monoclinic RhTeCl (P2/m) by r2SCAN+rVV10 → atomic volume 23.6 Å³/atom
LaBeH5 (Imm2) by r2SCAN meta-GGA → atomic volume 8.6 Å³/atom
tetragonal Co4TbB4 (P4_2/nmc) by DFT (PBE) → atomic volume 9.7 Å³/atom
trigonal Sm2O2Se (P-3m1) by r2SCAN meta-GGA → atomic volume 18.7 Å³/atom; vs experimental value: volume = 18.36 Å³/atom (diffraction)
K3Ag3P2 (R-3m) by HSE06 hybrid DFT → atomic volume 27.2 Å³/atom
orthorhombic CaH3N (P2_12_12_1) by r2SCAN meta-GGA → atomic volume 11.0 Å³/atom
Mg2ZnBeSe4 (I-4) by r2SCANh → atomic volume 22.9 Å³/atom
orthorhombic SnZn2S4 (Imma) by r2SCAN+rVV10 → atomic volume 19.8 Å³/atom
KFe2As2 (I4/mmm) by r2SCAN meta-GGA → atomic volume 21.7 Å³/atom
Ca3B2O4F4 (C2) by r2SCAN meta-GGA → atomic volume 12.3 Å³/atom
monoclinic PbNaSbTe3 (Cm) by r2SCAN+rVV10 → atomic volume 32.3 Å³/atom
tetragonal CuK4O4 (I4/m) by r2SCAN+rVV10 → atomic volume 17.2 Å³/atom
orthorhombic CuGdBaTe3 (Cmcm) by r2SCAN meta-GGA → atomic volume 31.9 Å³/atom
MgHfO3 (R3c) by r2SCAN0 → atomic volume 11.2 Å³/atom
Rb4MnTeCl4 (Cm) by r2SCAN+rVV10 → atomic volume 33.6 Å³/atom
monoclinic sodium triborate (NaB3O5) (P2_1) by r2SCAN+rVV10 → atomic volume 9.2 Å³/atom; vs experimental value: NaB3O5 (P21/c): volume = 11.12 Å³/atom (diffraction)
rhombohedral Al2Ga2CuNi5 (R-3m) by r2SCAN meta-GGA → atomic volume 11.6 Å³/atom
triclinic NiAgF6 (P-1) by r2SCAN+U → atomic volume 12.1 Å³/atom
GdBe2B4O8(BO3) (Pna21) by r2SCAN meta-GGA → atomic volume 9.9 Å³/atom; vs experimental value: volume = 9.86 Å³/atom (293 K, diffraction)
orthorhombic V4Ba3O12 (Cmm2) by r2SCAN+U → atomic volume 13.3 Å³/atom
Si2H6ClF (Pc) by r2SCAN+D4 → atomic volume 14.5 Å³/atom
orthorhombic vanadyl molybdate (VMoO5) (Ama2) by r2SCAN meta-GGA → atomic volume 20.6 Å³/atom; vs experimental value: VMoO5 (P4/n): volume = 13.30 Å³/atom (diffraction)
tetragonal AgLuOTe (P4/nmm) by r2SCAN+rVV10 → atomic volume 19.4 Å³/atom
Na6CuPd2O6 (Cmmm) by r2SCAN meta-GGA → atomic volume 17.1 Å³/atom
orthorhombic Cd2PdBa5 (Fmmm) by r2SCAN meta-GGA → atomic volume 42.0 Å³/atom
Sc3Te (Pm-3m) by DFT (PBE) → atomic volume 22.7 Å³/atom
monoclinic NaK2BP2 (C2/m) by r2SCAN+rVV10 → atomic volume 26.6 Å³/atom; vs experimental value: volume = 27.16 Å³/atom (diffraction)
orthorhombic magnesium tellurite (MgTeO3) (Pnma) by DFT (PBE) → atomic volume 12.5 Å³/atom
Sr2Fe2O5 (P4/mmm) by r2SCAN+U → atomic volume 13.0 Å³/atom; vs experimental value: Sr2Fe2O5 (Ima2): volume = 13.57 Å³/atom (diffraction)
orthorhombic disodium manganate (Na2MnO4) (Cmcm) by r2SCAN+U → atomic volume 13.4 Å³/atom
monoclinic PdS2Cl6 (C2/m) by r2SCAN+rVV10 → atomic volume 25.8 Å³/atom
NaZrAu2Sn2 (I-42d) by r2SCAN meta-GGA → atomic volume 23.2 Å³/atom